Simulation summary

crystal; symmetry; method; remark; result; lab value
Na2CdGe2S6; Cc; revPBE; it relaxed far from the starting structure; "a-axis length 8.166 Å; unit-cell parameter b 12.890 Å; c-axis length 12.177 Å; lattice angle β 100.71 °"; -
chalcopyrite TlCuSe2; -; r2SCAN-L; -; "a-axis length 5.930 Å; c-axis length 11.935 Å"; a = 5.832, c = 11.63 Å (chalcopyrite)
Cs2HgSe2; Pbam; B3LYP; -; "a-axis length 8.633 Å; unit-cell parameter b 10.786 Å; c-axis length 4.954 Å"; a = 8.185, b = 10.33, c = 4.711 Å (100 K, diffraction, on the paper's own axes)
SrIn2O4; Pnma; PBE+D3; -; "a-axis length 9.876 Å; unit-cell parameter b 3.296 Å; c-axis length 11.575 Å"; a = 9.809, b = 3.265, c = 11.449 Å (diffraction, on the paper's own axes)
AlB2-type TbB2; -; DFT-PBE; -; "a-axis length 3.301 Å; c-axis length 3.905 Å"; a = 3.29, c = 3.878 Å (AlB2 type)
CsH2PO4; P21/m; DFT-PBEsol; -; "a-axis length 4.891 Å; unit-cell parameter b 6.271 Å; c-axis length 8.060 Å; lattice angle β 110.49 °"; a = 7.907, b = 6.388, c = 4.888 Å (monoclinic, paraelectric room-temperature phase, 300 K, powder X-ray diffraction, on the paper's own axes)
jeppeite (K2Ti6O13); -; BLYP; -; "a-axis length 15.981 Å; unit-cell parameter b 3.826 Å; c-axis length 9.348 Å; lattice angle β 100.56 °"; -
chalcopyrite AgInS2; I-42d; DFT-PBE; -; "a-axis length 5.925 Å; c-axis length 11.503 Å"; a = 5.828, c = 11.19 Å (chalcopyrite, L.T., 298 K)
Ni3TeO6; R3; DFT-PBE; -; "a-axis length 5.146 Å; c-axis length 13.965 Å"; a = 5.11, c = 13.74 Å (trigonal (rhombohedral lattice), corundum-related, 300 K, hexagonal setting, X-ray diffraction)
RbTi2(PO4)3; R-3c; DFT-PBEsol; -; "a-axis length 8.363 Å; c-axis length 23.584 Å"; a = 8.35, c = 23.43 Å (rhombohedral)
CeCu2Si2; I4/mmm; revPBE; -; "a-axis length 4.105 Å; c-axis length 9.914 Å"; a = 4.105, c = 9.933 Å (ThCr2Si2 type)
rhombohedral LaAlO3; -; DFT-r2SCAN; -; "a-axis length 5.368 Å; c-axis length 13.110 Å"; a = 3.791 Å (rhombohedral perovskite, pseudocubic cell)
half-Heusler YPtSb; -; DFT-PBE; -; a-axis length 6.620 Å; a = 6.532 Å (powder)
alpha-NbO2; I41/a; BEEF-vdW; -; "a-axis length 13.831 Å; c-axis length 6.066 Å"; a = 13.71, c = 5.985 Å (tetragonal, distorted rutile superstructure, X-ray diffraction)
Cs2AgSbCl6 double perovskite; Fm-3m; vdW-DF-cx; -; a-axis length 10.612 Å; a = 10.701 Å (powder X-ray diffraction)
Na3VB6O13; P212121; MS2; -; "a-axis length 7.663 Å; unit-cell parameter b 10.173 Å; c-axis length 12.540 Å"; a = 7.736, b = 10.188, c = 12.57 Å (273 K, diffraction, on the paper's own axes)
pyrite-type SiAs2; Pa-3; DFT-PBE; -; a-axis length 6.102 Å; a = 6.023 Å (diffraction)
Ruddlesden-Popper Sr2TiO4; I4/mmm; r2SCAN0; -; "a-axis length 3.865 Å; c-axis length 12.523 Å"; a = 3.884, c = 12.6 Å (K2MgF4 type)
alpha-MnAs; P63/mmc; r2SCAN0; -; "a-axis length 3.815 Å; c-axis length 5.978 Å"; a = 3.722, c = 5.702 Å (B8_1, phase stable up to 27 C)
Ba2InSbSe5; Cmc21; HSE06+D3; -; "a-axis length 4.241 Å; unit-cell parameter b 18.732 Å; c-axis length 12.947 Å"; a = 4.305, b = 18.968, c = 13.034 Å (153 K, X-ray diffraction, on the paper's own axes)
NaBaP3O9; P212121; DFT-HSE06; -; "a-axis length 5.854 Å; unit-cell parameter b 11.161 Å; c-axis length 12.374 Å"; a = 5.785, b = 11.055, c = 12.278 Å (diffraction, on the paper's own axes)
orthorhombic YF3; Pnma; DFT-HSE06; -; "a-axis length 6.222 Å; unit-cell parameter b 6.872 Å; c-axis length 4.628 Å"; a = 6.353, b = 6.85, c = 4.393 Å (diffraction, on the paper's own axes)
Li2In2GeS6; Cc; r2SCAN+D4; -; "a-axis length 12.229 Å; unit-cell parameter b 7.093 Å; c-axis length 12.183 Å; lattice angle β 110.23 °"; a = 12.165, b = 7.084, c = 12.131 Å (single crystal, 296 K, single-crystal diffraction, on the paper's own axes)
RbClO3; R3m; r2SCAN+D3; -; "a-axis length 6.041 Å; c-axis length 7.986 Å"; a = 6.089, c = 8.174 Å (298 K, X-ray powder diffraction)
KSbSe2; P-1; rev-vdW-DF2; -; "a-axis length 6.447 Å; unit-cell parameter b 6.428 Å; c-axis length 12.488 Å; angle between the b and c axes 99.02 °; lattice angle β 99.05 °; unit-cell parameter γ 102.61 °"; -
Pb5S2I6; C2/m; r2SCAN+rVV10; -; "a-axis length 14.400 Å; unit-cell parameter b 4.451 Å; c-axis length 14.642 Å; lattice angle β 98.04 °"; a = 14.338, b = 4.437, c = 14.552 Å (single crystal, single-crystal X-ray diffraction, on the paper's own axes)
rhombohedral Bi2Se3; -; DFT-PBEsol; -; "a-axis length 4.129 Å; c-axis length 28.721 Å"; a = 4.14, c = 28.701 Å (rhombohedral, 300 K, hexagonal setting, powder XRD)
Nd3Ga3Ge2O10S3; P-62c; DFT-HSE06; -; "a-axis length 10.073 Å; c-axis length 7.361 Å"; a = 10.016, c = 7.337 Å (hexagonal, single crystal)
sellaite (MgF2); -; DFT-r2SCAN; -; "a-axis length 4.622 Å; c-axis length 3.047 Å"; a = 4.623, c = 3.052 Å (tetragonal, 298 K)
KSi2P3; C2/c; MS2; -; "a-axis length 10.155 Å; unit-cell parameter b 10.154 Å; c-axis length 21.123 Å; lattice angle β 96.90 °"; -
eskolaite (Cr2O3); -; BEEF-vdW; -; "a-axis length 4.993 Å; c-axis length 13.812 Å"; a = 4.953, c = 13.578 Å (diffraction)
delta-TiH2; Fm-3m; revPBE+D3; -; a-axis length 4.312 Å; a = 4.453 Å (powder, 295 K, X-ray diffraction)